| compound | space group | system | functional | remark | calculated energy band gap [eV] | experiment |
|---|---|---|---|---|---|---|
| Sc<sub>2</sub>PBi | P6<sub>3</sub>/mmc | external pressure of 0.5 GPa | HISS | - | 0.00 | - |
| ZnPdRuY<sub>2</sub> | Imm2 | - | PBEsol | - | 0.00 | - |
| indium monobromide (InBr) | Cmcm | - | HSE06 | - | 1.75 | band gap = 2.13 eV (an indirect exciton gap, at 2 K, by wavelength-modulated absorption, on a single crystal) |
| chalcopyrite zinc silicon nitride | - | biaxially strained by +1% in the (110) plane | r2SCAN+D3(BJ) | - | 3.67 | - |
| HgCdSSe | P3m1 | - | HSE06 | - | 0.50 | - |
| Ga4P3Sb | I-42m | - | BEEF-vdW | - | 0.75 | - |
| CsOsF6 | R-3 | - | r2SCANh | - | 3.31 | - |
| LaCaAsTe | R3m | constrained to the CaLaAsSe lattice | WC | - | 0.49 | - |
| alpha-stannous sulfide | Pnma | biaxially strained by +3% in the (100) plane | HSE06 | doubtful: the result may owe much to the strain of another method's geometry | 1.72 | unstrained SnS (herzenbergite, Pnma): band gap = 1.1 eV (indirect) |
| Ta<sub>2</sub>Ba<sub>3</sub>O<sub>8</sub> | R-3m | - | HSE06 | - | 6.06 | - |
| Al<sub>2</sub>Co<sub>2</sub>Si | P-3m1 | -1% strain applied along the [0001] axis | HSE06 | - | 0.00 | - |
| TiSn<sub>2</sub>S<sub>2</sub>Se<sub>4</sub> | P-3m1 | - | HSE06+D3(BJ) | - | 0.76 | - |
| Pt<sub>2</sub>CdZnMg<sub>2</sub>O<sub>8</sub> | Imm2 | +1% axial strain along [010] at fixed cross-section | mBJ | - | 2.34 | - |
| metallic silver (Ag) | - | biaxially strained by -1.5% in the (111) plane | HSEsol | - | 0.00 | unstrained Ag (Fm-3m): band gap = 0 eV (a metal, no gap) |
| β′-MoO3 | P21/c | - | HSE06 | - | 2.49 | MoO3 (Pnma): band gap = 3.1 eV (n-type) |
| WTa<sub>2</sub>HfO<sub>10</sub> | P4mm | [110]–[001] shear strain: +3.6% | HSE06 | - | 3.13 | - |